Pb2V2O5(SeO3)2 (space group P-1); r²SCAN+D4; lattice constant a 6.844 Å; lattice constant b 7.173 Å; lattice constant c 9.822 Å; cell angle α 96.62 degrees; cell angle β 93.45 degrees; cell angle γ 95.54 degrees
Li$_{2}$TiGeO$_{5}$ (space group P4/nmm, tetragonal); revPBE; formation energy -2.20 eV per atom
C14 Laves phase TaFe$_{2}$; HSEsol; net magnetic moment 1.61 μB per atom
CaMg$_{2}$Bi$_{2}$ (space group P$\bar{3}$m1, trigonal); DFT (PBE); lattice constant a 4.791 Å; lattice constant c 7.716 Å [measured: a = 4.733, c = 7.678 Å (CaAl2Si2 type, trigonal, 300 K, neutron powder diffraction)]
layered perovskite Sr$_{2}$RuO$_{4}$; SCAN; lattice constant a 3.882 Å; lattice constant c 12.655 Å [measured: a = 3.864, c = 12.73 Å (100 K, synchrotron powder XRD)]
Eu$_{3}$Sb$_{4}$S$_{9}$ (space group Pnma, orthorhombic); DFT (PBEsol); lattice constant a 15.964 Å; lattice constant b 3.972 Å; lattice constant c 23.288 Å [measured: a = 16.495, b = 4.031, c = 23.843 Å (diffraction, on the paper's own axes)]
Cr$_{2}$(SO$_{4}$)$_{3}$ (space group R$\bar{3}$, rhombohedral); PBE+U; formation energy -1.88 eV per atom [measured: formation enthalpy -695.7 kcal/mol (298 K)]
Sc5Pb3 (space group P63/mcm); B3LYP; volume 24.9 Å³ per atom [measured: volume 23.90 Å³/atom (diffraction)]
ZrSnS$_{3}$ (space group Pnma, orthorhombic); DFT (r2SCAN); highest phonon at Γ with LO-TO splitting 334 cm⁻¹
α-CoI$_{2}$ (space group P$\bar{3}$m1, trigonal); DFT (PBEsol); lattice constant a 3.797 Å; lattice constant c 6.285 Å [measured: a = 3.968, c = 6.663 Å (CdI2 type)]
Ba2Cu3O4Cl2 (space group I4/mmm); r²SCAN+D3; spin moment of Cu 0.63 μB [measured: ordered moment 0.58 μB (for Cu, 5 K, neutron powder diffraction)]
SrMgF$_{4}$ (space group P2$_{1}$, monoclinic); revPBE+D3; lattice constant a 7.610 Å; lattice constant b 17.109 Å; lattice constant c 7.873 Å; cell angle β 104.89 degrees
chalcopyrite CuGaS2 (space group I-42d); r²SCAN-L; lattice constant a 5.340 Å; lattice constant c 10.548 Å [measured: a = 5.36, c = 10.49 Å (tetragonal)]
KOH (space group P2$_{1}$/c, monoclinic); DFT (r2SCAN); calculated least direct gap 4.59 eV
rocksalt NbC; SCAN; net magnetic moment 0.00 μB per atom
Ba2CoWO6 (space group Fm-3m); hybrid DFT (HSE06); net magnetic moment 0.30 μB per atom [measured: saturation moment per atom 0.21 μB (in a saturating field, 1.6 K, pulsed-field magnetization)]
Nb$_{2}$AlC MAX phase (space group P6$_{3}$/mmc, hexagonal); DFT (r2SCAN) (remark: the same as without the splitting, since it is a metal in r²SCAN); highest phonon at Γ with LO-TO splitting 634 cm⁻¹
BeI$_{2}$ (space group I4$_{1}$/acd, tetragonal); r²SCAN+rVV10; volume 33.0 Å³ per atom [measured: volume 33.01 Å³/atom (diffraction)]
ScF3 (space group Pm-3m); r²SCAN+rVV10; static dielectric constant 7.4
Ga$_{4}$SnS$_{7}$ (space group Pc, monoclinic); vdW-DF2; volume 25.8 Å³ per atom [measured: volume 22.91 Å³/atom (293 K, diffraction)]
hexagonal CrSi$_{2}$; revPBE+D3; lattice constant a 4.317 Å; lattice constant c 6.253 Å [measured: a = 4.428, c = 6.369 Å (hexagonal CrSi2 type, 300 K)]
cubic Ag$_{2}$WO$_{4}$; DFT (LDA); volume 13.5 Å³ per atom
downeyite (SeO$_{2}$); PBE+D3; formation energy -0.72 eV per atom [measured: formation enthalpy -225.1 kJ/mol (298 K)]
NaH (space group Fm-3m); r²SCAN+D3; formation energy -0.32 eV per atom [measured: formation enthalpy -0.29163 eV/atom (298.15 K)]